| Crystal | Symmetry | Case | Method | Remark | Work function Φ [eV] | observed |
|---|---|---|---|---|---|---|
| (010) beta-AuSe surface | #12 | 5.6 Å thin film | PBEsol | - | 4.82 | - |
| (11-20) NbSiC2 surface | #160 | 9.6 Å thin film | PBEsol | - | 4.00 | - |
| Pb | - | film, in (001) orientation,, ≈7 Å thick, Pb → Sb substitution at the outermost Pb sites | PBE | - | 4.79 | - |
| (11-20) Ge3C surface | #187 | 9.0 Å thin film | PBEsol | doubtful | 4.41 | - |
| (110) RhPd surface | #123 | 9.6 Å thin film | PBEsol | - | 5.20 | - |
| (001) rock-salt HfC surface | #225 | 7.0 Å thin film | PBE | - | 3.88 | HfC (Fm-3m): work function = 4.63 eV |
| (010) PtGe2 surface | #58 | 6.2 Å thin film | PBE | - | 4.68 | - |
| (101) L10 PdZn surface | #123 | 17.7 Å thin film | LDA | - | 5.03 | - |
| Ni3Sn | P63/mmc | (0001) surface, 8.4 Å film | RPBE | - | 4.59 | - |
| (100) CoNi2Si6 surface | #71 | 5.7 Å thin film | r²SCAN | - | 4.99 | - |
| (010) BiVN2F2 surface | #65 | 7.5 Å thin film | LDA | - | 5.81 | - |
| InAl2P3 | #156 | isolated sheet, 2L | PBEsol | doubtful | 5.67 | - |
| Nb4S2Te5Se | - | isolated sheet | optB86b-vdW | doubtful | 5.18 | - |
| YTaSe6 | Pm | sheet, 2 layers | PBE+D3(BJ) | doubtful | 5.47 | - |
| (100) LiFeAs surface | #129 | 3.8 Å thin film | PBE | - | 4.14 | - |
| (100) Mn2Sb surface | #129 | 9.7 Å thin film | LDA | not the ground state | 4.25 | - |
| (001) pyrite CuS2 surface | - | 8.7 Å thin film | r2SCAN+D4 | - | 5.34 | - |
| (10-10) MnBi surface | #194 | 14.9 Å thin film | WC | - | 4.30 | - |
| TiNbGe4 | F222 | (110) surface, 4.4 Å film | PBE | - | 4.42 | - |
| Nb3CN2 | C2/m | (100) surface, 4.7 Å film | PBEsol | - | 4.06 | - |
| CoSi | - | film, in (110) orientation,, thickness ≈ 10 Å | LDA | doubtful | 5.06 | - |
| VSi2 | - | (001) film, about 10 Å thick, with Nb for the outermost V | LDA | - | 3.97 | - |
| MgYAg | P-62m | (10-10) surface, 13.1 Å film | PBEsol | - | 3.27 | - |
| (010) Ta2W3Mo surface | #35 | 9.1 Å thin film | optB88-vdW | - | 4.97 | - |